DFT results

Within r²SCAN, Ruddlesden-Popper distrontium iridium tetroxide (temperature: 300 K) is found to have a κL along a of 3.2 W/m-K, a lattice contribution to the b-axis thermal conductivity of 3.2 W/m-K and a κph ∥ c of 3.1 W/m-K. In experiments on it, the thermal conductivity is 2 W/(m K) (polycrystal, 295 K, PPMS thermal transport option).